First-principles data

Crystal & Symmetry & Method & Result & lab value \\
\hline
LiLaYC$_3$O$_9$F & P3m1 & PBEsol & Voigt–Reuss–Hill shear modulus 39.70 GPa; modulus of elasticity (Hill average) 105.6 GPa; ω$_{max}$(Γ) of the simulation cell 1490 cm^-1; Poisson's ratio (Voigt–Reuss–Hill average) 0.329; longitudinal wave velocity of the polycrystalline aggregate 6.169 km s⁻¹; speed of sound (shear waves, polycrystal) 3.111 km s⁻¹ & - \\
chalcopyrite CuGaSe2 & I-42d & PBEsol & Voigt–Reuss–Hill shear modulus 30.73 GPa; modulus of elasticity (Hill average) 80.51 GPa; second-order elastic constant C$_{11}$ 96.37 GPa; second-order elastic constant C$_{12}$ 57.90 GPa; second-order elastic constant C$_{13}$ 57.84 GPa; second-order elastic constant C$_{33}$ 95.65 GPa & - \\
HfZr4Cu & P4/mmm & PET-OMAD-S (machine-learned potential) & Voigt–Reuss–Hill shear modulus 22.25 GPa; modulus of elasticity (Hill average) 61.86 GPa; second-order elastic constant C$_{11}$ 126.7 GPa; second-order elastic constant C$_{12}$ 63.96 GPa; second-order elastic constant C$_{13}$ 91.21 GPa; second-order elastic constant C$_{33}$ 99.80 GPa & - \\
PbCd5Te5S & R3 & PBEsol & Voigt–Reuss–Hill shear modulus 9.30 GPa; modulus of elasticity (Hill average) 25.75 GPa; second-order elastic constant C$_{11}$ 48.75 GPa; second-order elastic constant C$_{12}$ 36.13 GPa; second-order elastic constant C$_{13}$ 26.49 GPa; second-order elastic constant C$_{33}$ 60.65 GPa & - \\
La2TeSeS & P2/m & HSE06+D3(BJ) & Voigt–Reuss–Hill shear modulus 14.49 GPa; modulus of elasticity (Hill average) 38.21 GPa; ω$_{max}$(Γ) of the simulation cell 227.3 cm^-1; E$_{mix}$ (ref. La$_2$Te$_2$S and La$_2$Se$_2$S, both R$\bar{3}$m) 5.041 meV atom⁻¹; Poisson's ratio (Voigt–Reuss–Hill average) 0.319 & - \\
ordered In$_{0.25}$Ga$_{0.5}$Al$_{0.25}$Sb & P$\bar{4}$2m & PBEsol & Voigt–Reuss–Hill shear modulus 25.95 GPa; modulus of elasticity (Hill average) 66.09 GPa; second-order elastic constant C$_{11}$ 72.60 GPa; second-order elastic constant C$_{12}$ 35.98 GPa; second-order elastic constant C$_{13}$ 36.53 GPa; second-order elastic constant C$_{33}$ 74.52 GPa & - \\
Nb$_3$V$_3$Al$_2$ & I4mm & PET-OMat-S (machine-learned potential) & Voigt–Reuss–Hill shear modulus 42.24 GPa; modulus of elasticity (Hill average) 115.8 GPa; ω$_{max}$(Γ) of the simulation cell 323.2 cm^-1; E$_{mix}$ (ref. V$_3$Al and Nb$_3$Al, both P4/mmm) 49.11 meV atom⁻¹; Poisson's ratio (Voigt–Reuss–Hill average) 0.370; longitudinal wave velocity of the polycrystalline aggregate 5.693 km s⁻¹ & - \\
BaMgSnSe$_4$ & P4/nbm & PET-OMAD-S+D3(BJ) (machine-learned potential) & Voigt–Reuss–Hill shear modulus 13.48 GPa; modulus of elasticity (Hill average) 34.55 GPa; second-order elastic constant C$_{11}$ 51.46 GPa; second-order elastic constant C$_{12}$ 13.27 GPa; second-order elastic constant C$_{13}$ 11.78 GPa; second-order elastic constant C$_{33}$ 61.45 GPa & - \\
ordered BeSn$_{0.5}$Ge$_{0.5}$PAs & C2 & PET-MAD-S 1.6 (machine-learned potential) & Voigt–Reuss–Hill shear modulus 49.84 GPa; modulus of elasticity (Hill average) 121.6 GPa; ω$_{max}$(Γ) of the simulation cell 563.1 cm^-1; E$_{mix}$ (ref. BeSnPAs and BeGePAs, both I212121) 9.917 meV atom⁻¹; Poisson's ratio (Voigt–Reuss–Hill average) 0.220; longitudinal wave velocity of the polycrystalline aggregate 5.616 km s⁻¹ & - \\
Fr2K2OBrCl & I4mm & PET-MAD-S 1.6 (machine-learned potential) & Voigt–Reuss–Hill shear modulus 7.39 GPa; modulus of elasticity (Hill average) 18.79 GPa; ω$_{max}$(Γ) of the simulation cell 235.0 cm^-1; E$_{mix}$ (ref. Fr$_2$K$_2$OBr$_2$ and Fr$_2$K$_2$OCl$_2$, both I4/mmm) 2.696 meV atom⁻¹; Poisson's ratio (Voigt–Reuss–Hill average) 0.271 & - \\
Cs5RbCl2Br4 & C2/m & MACE-MPA-0 (machine-learned potential) & Voigt–Reuss–Hill shear modulus 5.27 GPa; modulus of elasticity (Hill average) 13.75 GPa; ω$_{max}$(Γ) of the simulation cell 109.7 cm^-1; E$_{mix}$ (ref. Cs$_3$ClBr$_2$ and Rb$_3$ClBr$_2$, both Immm) 2.489 meV atom⁻¹; Poisson's ratio (Voigt–Reuss–Hill average) 0.305; longitudinal wave velocity of the polycrystalline aggregate 2.350 km s⁻¹ & - \\
ScZrMo$_4$ & F$\bar{4}$3m & PET-MAD-S 1.6 (machine-learned potential) & Voigt–Reuss–Hill shear modulus 63.14 GPa; modulus of elasticity (Hill average) 164.9 GPa; second-order elastic constant C$_{11}$ 223.0 GPa; second-order elastic constant C$_{12}$ 100.8 GPa; second-order elastic constant C$_{44}$ 64.53 GPa; Poisson's ratio (Voigt–Reuss–Hill average) 0.306 & - \\
TiSiO$_4$ & P2/c & PBEsol & Voigt–Reuss–Hill shear modulus 131.0 GPa; modulus of elasticity (Hill average) 336.8 GPa; Poisson's ratio (Voigt–Reuss–Hill average) 0.286; longitudinal wave velocity of the polycrystalline aggregate 10.02 km s⁻¹; speed of sound (shear waves, polycrystal) 5.486 km s⁻¹ & - \\
AlInSSe$_2$ & Cc & PET-OMat-S (machine-learned potential) & Voigt–Reuss–Hill shear modulus 14.33 GPa; modulus of elasticity (Hill average) 35.22 GPa; ω$_{max}$(Γ) of the simulation cell 464.2 cm^-1; Poisson's ratio (Voigt–Reuss–Hill average) 0.229; longitudinal wave velocity of the polycrystalline aggregate 3.192 km s⁻¹; speed of sound (shear waves, polycrystal) 1.892 km s⁻¹ & - \\
ZrTi2AgN & P4/mmm & PET-OMAD-S (machine-learned potential) & Voigt–Reuss–Hill shear modulus 75.26 GPa; modulus of elasticity (Hill average) 195.0 GPa; second-order elastic constant C$_{11}$ 267.5 GPa; second-order elastic constant C$_{12}$ 127.6 GPa; second-order elastic constant C$_{13}$ 87.05 GPa; second-order elastic constant C$_{33}$ 293.0 GPa & - \\
In$_2$AlAs$_2$Sb & P3m1 & HSE06 & Voigt–Reuss–Hill shear modulus 30.04 GPa; modulus of elasticity (Hill average) 76.39 GPa; second-order elastic constant C$_{11}$ 98.86 GPa; second-order elastic constant C$_{12}$ 35.05 GPa; second-order elastic constant C$_{13}$ 30.57 GPa; second-order elastic constant C$_{33}$ 112.0 GPa & - \\
NaAsS$_2$ & Pm & PBEsol & Voigt–Reuss–Hill shear modulus 12.91 GPa; modulus of elasticity (Hill average) 33.41 GPa; Poisson's ratio (Voigt–Reuss–Hill average) 0.294; longitudinal wave velocity of the polycrystalline aggregate 3.776 km s⁻¹; speed of sound (shear waves, polycrystal) 2.041 km s⁻¹ & - \\
ordered Mg$_{0.25}$Cd$_{0.25}$Zn$_{0.5}$Se & I$\bar{4}$2m & PET-MAD-S 1.6+D3(BJ) (machine-learned potential) & Voigt–Reuss–Hill shear modulus 21.74 GPa; modulus of elasticity (Hill average) 57.75 GPa; second-order elastic constant C$_{11}$ 72.70 GPa; second-order elastic constant C$_{12}$ 46.37 GPa; second-order elastic constant C$_{13}$ 47.75 GPa; second-order elastic constant C$_{33}$ 76.02 GPa & - \\
LaLuP2 & P4/mmm & PET-MAD-S 1.6 (machine-learned potential) & Voigt–Reuss–Hill shear modulus 55.86 GPa; modulus of elasticity (Hill average) 137.4 GPa; second-order elastic constant C$_{11}$ 155.1 GPa; second-order elastic constant C$_{12}$ 75.25 GPa; second-order elastic constant C$_{13}$ 25.50 GPa; second-order elastic constant C$_{33}$ 201.6 GPa & - \\
ZnAl6SnN8 & P-42m & PET-OMat-S (machine-learned potential) & Voigt–Reuss–Hill shear modulus 105.5 GPa; modulus of elasticity (Hill average) 263.4 GPa; second-order elastic constant C$_{11}$ 264.9 GPa; second-order elastic constant C$_{12}$ 130.3 GPa; second-order elastic constant C$_{13}$ 131.7 GPa; second-order elastic constant C$_{33}$ 252.9 GPa & - \\
CaAl2Ge2O8 & P-3 & PBEsol & Voigt–Reuss–Hill shear modulus 38.84 GPa; modulus of elasticity (Hill average) 102.7 GPa; second-order elastic constant C$_{11}$ 170.9 GPa; second-order elastic constant C$_{12}$ 82.47 GPa; second-order elastic constant C$_{13}$ 54.97 GPa; second-order elastic constant C$_{33}$ 147.8 GPa & - \\
Ba2SeTe & R-3m & PBEsol & Voigt–Reuss–Hill shear modulus 20.12 GPa; modulus of elasticity (Hill average) 50.84 GPa; second-order elastic constant C$_{11}$ 60.89 GPa; second-order elastic constant C$_{12}$ 19.49 GPa; second-order elastic constant C$_{13}$ 27.16 GPa & - \\
CaCu$_2$O$_3$ & Cmmm & MACE-MPA-0 (machine-learned potential) & Voigt–Reuss–Hill shear modulus 45.68 GPa; modulus of elasticity (Hill average) 119.2 GPa; Poisson's ratio (Voigt–Reuss–Hill average) 0.305; longitudinal wave velocity of the polycrystalline aggregate 5.774 km s⁻¹; speed of sound (shear waves, polycrystal) 3.060 km s⁻¹; Debye temperature from elastic constants 442.2 K & - \\
CoMoCu & P4/nmm & PET-OMat-S (machine-learned potential) & Voigt–Reuss–Hill shear modulus 36.69 GPa; modulus of elasticity (Hill average) 103.4 GPa; second-order elastic constant C$_{11}$ 221.0 GPa; second-order elastic constant C$_{12}$ 212.3 GPa; second-order elastic constant C$_{13}$ 139.6 GPa; second-order elastic constant C$_{33}$ 273.6 GPa & - \\
VCuPd2 & I-4m2 & MACE-MPA-0 (machine-learned potential) & Voigt–Reuss–Hill shear modulus 65.81 GPa; modulus of elasticity (Hill average) 174.4 GPa; second-order elastic constant C$_{11}$ 218.5 GPa; second-order elastic constant C$_{12}$ 155.1 GPa; second-order elastic constant C$_{13}$ 130.8 GPa; second-order elastic constant C$_{33}$ 228.7 GPa & - \\
Pb$_2$AlNbO$_6$ & P4/mmm & MACE-MPA-0 (machine-learned potential) & Voigt–Reuss–Hill shear modulus 91.25 GPa; modulus of elasticity (Hill average) 231.4 GPa; second-order elastic constant C$_{11}$ 293.7 GPa; second-order elastic constant C$_{12}$ 104.6 GPa; second-order elastic constant C$_{13}$ 113.7 GPa; second-order elastic constant C$_{33}$ 247.8 GPa & - \\
GaN & Cmc2$_1$ & PET-OMAD-S (machine-learned potential) & Voigt–Reuss–Hill shear modulus 102.4 GPa; modulus of elasticity (Hill average) 258.8 GPa; second-order elastic constant C$_{11}$ 333.5 GPa; second-order elastic constant C$_{12}$ 130.2 GPa; second-order elastic constant C$_{13}$ 86.38 GPa; second-order elastic constant C$_{33}$ 366.8 GPa & GaN (P63mc): shear modulus = 123 GPa (isotropic average of measured elastic constants), Young's modulus = 320 GPa \\
ZrSnPtS$_6$ & Cm & rVV10 & Voigt–Reuss–Hill shear modulus 22.17 GPa; modulus of elasticity (Hill average) 55.95 GPa; Poisson's ratio (Voigt–Reuss–Hill average) 0.262; harmonic average of the effective mass of holes over crystal directions 0.604 m_0 & - \\
B5N2As3 & Imm2 & PET-MAD-S 1.6 (machine-learned potential) & Voigt–Reuss–Hill shear modulus 114.1 GPa; modulus of elasticity (Hill average) 286.0 GPa; Poisson's ratio (Voigt–Reuss–Hill average) 0.253; longitudinal wave velocity of the polycrystalline aggregate 8.327 km s⁻¹; speed of sound (shear waves, polycrystal) 4.786 km s⁻¹; Debye temperature from elastic constants 729.1 K & - \\
AlLaSn & I4/mmm & SevenNet-0 (machine-learned potential) & Voigt–Reuss–Hill shear modulus 21.87 GPa; modulus of elasticity (Hill average) 58.95 GPa; second-order elastic constant C$_{11}$ 91.05 GPa; second-order elastic constant C$_{12}$ 61.49 GPa; second-order elastic constant C$_{13}$ 43.72 GPa; second-order elastic constant C$_{33}$ 100.5 GPa & - \\
YZnAs & P$\bar{6}$m2 & PET-OMat-S (machine-learned potential) & Voigt–Reuss–Hill shear modulus 30.31 GPa; modulus of elasticity (Hill average) 79.78 GPa; second-order elastic constant C$_{11}$ 108.7 GPa; second-order elastic constant C$_{12}$ 80.16 GPa; second-order elastic constant C$_{13}$ 36.94 GPa; second-order elastic constant C$_{33}$ 127.0 GPa & - \\
ordered Rb$_{0.4}$Li$_{0.6}$I & C2/m & PET-MAD-S 1.6 (machine-learned potential) & Voigt–Reuss–Hill shear modulus 6.82 GPa; modulus of elasticity (Hill average) 17.39 GPa; ω$_{max}$(Γ) of the simulation cell 301.6 cm^-1; Poisson's ratio (Voigt–Reuss–Hill average) 0.275; longitudinal wave velocity of the polycrystalline aggregate 2.409 km s⁻¹; speed of sound (shear waves, polycrystal) 1.343 km s⁻¹ & - \\